Simulation summary

[GGA-PBE] YH3O3 (P63) (remark: doubtful): theoretical lowest direct band-gap energy E_dir = 3.790 eV
[GGA-PBE] BrCs2I (Fm-3m): theoretical lowest direct band-gap energy E_dir = 4.323 eV
[HSE] Br3ClNa4 (Pm-3m), under 2 GPa: theoretical lowest direct band-gap energy E_dir = 5.776 eV
[PBE+D3] Al2InP3 (Pmm2), under uniaxial strain of +1% in the [010] direction: theoretical lowest direct band-gap energy E_dir = 1.549 eV
[GLLB-SC] Al2As6Ga3In (C2), under +5.4% shear between [001] and [010]: theoretical lowest direct band-gap energy E_dir = 0.871 eV
[PBE+D3(BJ)] lutetium phosphate (P6422): theoretical lowest direct band-gap energy E_dir = 5.548 eV [experimental value: LuPO4 (I41/amd): band gap = 8.3 eV]
[revPBE] HfGeO4 (P-4m2): theoretical lowest direct band-gap energy E_dir = 1.215 eV
[GW (G₀W₀@PBE)] marcasite FeS2 (Pnnm), -1.6% uniaxial strain along [001] (remark: doubtful: the k-points may have missed a band edge, or a crossing of bands): theoretical lowest direct band-gap energy E_dir = 1.339 eV
[HSE06@PBE] CaO6PbZr2 (Pmm2): theoretical lowest direct band-gap energy E_dir = 4.656 eV
[HSE06+D3(BJ)] indium monotelluride (C2/m) (remark: doubtful: the step to a band edge, which was taken from another method's bands, may not hold here): theoretical lowest direct band-gap energy E_dir = 0.702 eV [experimental value: InTe (tetragonal TlSe-type, I4/mcm): band gap = 0.4 eV (77 K, scanning tunnelling spectroscopy)]
[GGA-PBEsol] AlInN8Y6 (C2/m): theoretical lowest direct band-gap energy E_dir = 0.808 eV
[HSE06@PBE] zinc metasilicate (R3c): theoretical lowest direct band-gap energy E_dir = 5.746 eV